Calculated properties

According to HSE06, tetragonal Tl8Al (space group I4/mmm) has a density of states N(E) averaged over approximately EF ± 0.2 eV of 0.424 states/eV per atom. At the HISS level, Fe3C2 (space group Cmcm) (remark: doubtful: the cell isn't fully relaxed) shows a density of states N(E) averaged over approximately EF ± 0.2 eV of 0.190 states/eV per atom, a spin polarization near the Fermi level of 56.85 % and a largest on-site spin moment of 2.784 Bohr magnetons. According to HSE06, trigonal Fe2Si (space group P-3m1) (+1.6% uniaxial strain along [0001], other dimensions held) has a density of states N(E) averaged over approximately EF ± 0.2 eV of 0.337 states/eV per atom, a spin polarization near the Fermi level of -25.50 % and a largest on-site spin moment of 2.993 Bohr magnetons. According to PBEsol, orthorhombic IrCuAl2 (space group Cmme) (at 6 GPa) has a density of states N(E) averaged over approximately EF ± 0.2 eV of 0.079 states/eV per atom. At the OFR2 level, rhombohedral NiAg2Cu4 (space group R3m) (at 15 GPa) shows a density of states N(E) averaged over approximately EF ± 0.2 eV of 0.418 states/eV per atom and a largest on-site spin moment of 0.002 Bohr magnetons. At the r²SCAN-L level, Ni4In (space group Imma) shows a density of states N(E) averaged over approximately EF ± 0.2 eV of 0.857 states/eV per atom, a spin polarization near the Fermi level of -46.59 % and a largest on-site spin moment of 0.380 Bohr magnetons. According to r²SCAN, monoclinic Pt3S3TeSe2 (space group Cm) has a density of states N(E) averaged over approximately EF ± 0.2 eV of 0.143 states/eV per atom. At the r²SCAN+rVV10 level, V2Cu3Pd3 (space group Fmmm) shows a density of states N(E) averaged over approximately EF ± 0.2 eV of 0.695 states/eV per atom, a spin polarization near the Fermi level of 84.83 % and a largest on-site spin moment of 2.173 Bohr magnetons. At the PBEsol level, cubic NiMgAs (space group F-43m) (on the lattice of NiZnAs) shows a density of states N(E) averaged over approximately EF ± 0.2 eV of 0.485 states/eV per atom, an average vF of 6.195 10⁵ m/s, a Hill shear modulus of 50.50 GPa, a Hill Young's modulus EH of 134.8 GPa, an elastic stiffness c11 of 202.3 GPa and an elastic stiffness c12 of 102.6 GPa. According to optB88-vdW, tetragonal CoPtNi2Si4 (space group I4mm) (-1.2% biaxial strain in the (001) plane) has a density of states N(E) averaged over approximately EF ± 0.2 eV of 0.362 states/eV per atom. According to PBEsol, orthorhombic Hf3Ga5 (space group Pmmm) has a density of states N(E) averaged over approximately EF ± 0.2 eV of 0.472 states/eV per atom. According to r²SCAN, orthorhombic NiPt (space group Pmma) (at 9 GPa) has a density of states N(E) averaged over approximately EF ± 0.2 eV of 0.909 states/eV per atom, an average vF of 3.590 10⁵ m/s, a spin polarization near the Fermi level of -61.53 % and a largest on-site spin moment of 0.910 Bohr magnetons. Experiment gives Ni0.5Pt0.5 (alloy, Fm-3m) at ambient pressure an ordered moment of 0.28 μB (for Ni, magnetic diffuse neutron scattering). According to HSE06, Ag3Ga2 (space group C2/m) has a density of states N(E) averaged over approximately EF ± 0.2 eV of 0.206 states/eV per atom. According to r²SCAN, MnPd2In (space group Fm-3m) (+2% biaxial strain in the (001) plane) has a density of states N(E) averaged over approximately EF ± 0.2 eV of 0.431 states/eV per atom, an average vF of 8.080 10⁵ m/s, a spin polarization near the Fermi level of -19.28 %, a largest on-site spin moment of 4.317 Bohr magnetons, an atomic orbital magnetic moment (most magnetic element) of 0.006 Bohr magnetons and a strain energy of 2.610 meV/atom. When unstrained MnPd2In (Fm-3m) is measured, the ordered moment is 4.3 μB (for Mn, by neutron diffraction). According to SOGGA, tetragonal Hf3FeIr2 (space group P4/mmm) (-2.4% biaxial strain in the (001) plane) (remark: doubtful) has a density of states N(E) averaged over approximately EF ± 0.2 eV of 0.883 states/eV per atom. At the r²SCAN level, CsZn4Bi2As (space group P4/mmm) shows a density of states N(E) averaged over approximately EF ± 0.2 eV of 0.142 states/eV per atom. At the PBEsol+SOC level, AgOF (space group C2/m) shows a density of states N(E) averaged over approximately EF ± 0.2 eV of 0.747 states/eV per atom. At the r²SCAN+SOC level, rhombohedral Zr2V2C3N (space group R-3m) shows a density of states N(E) averaged over approximately EF ± 0.2 eV of 0.360 states/eV per atom. According to HISS, orthorhombic CoZn (space group Pmmn) (on the lattice of PdZn) has a density of states N(E) averaged over approximately EF ± 0.2 eV of 0.274 states/eV per atom, a spin polarization near the Fermi level of -14.95 % and a largest on-site spin moment of 1.889 Bohr magnetons. According to HSE06+D3(BJ), monoclinic ordered GeSSe0.5Te0.5 (space group Pm) (+0.5% biaxial strain in the (100) plane) has a density of states N(E) averaged over approximately EF ± 0.2 eV of 0.204 states/eV per atom. According to LDA, 2H-VS2 (space group P6_3/mmc) (+3.6% shear strain between [1-100] and [0001]) has a density of states N(E) averaged over approximately EF ± 0.2 eV of 1.028 states/eV per atom and a largest on-site spin moment of 0.024 Bohr magnetons. At the r²SCAN+rVV10 level, A15 V3Pt (space group Pm-3n) shows a density of states N(E) averaged over approximately EF ± 0.2 eV of 1.375 states/eV per atom. At the optB88-vdW level, tetragonal BaCuAg2In (space group I4mm) (+3% uniaxial strain along [001]) shows a density of states N(E) averaged over approximately EF ± 0.2 eV of 0.533 states/eV per atom. According to r²SCAN, Ni3B2 (space group Imma) has a density of states N(E) averaged over approximately EF ± 0.2 eV of 0.314 states/eV per atom.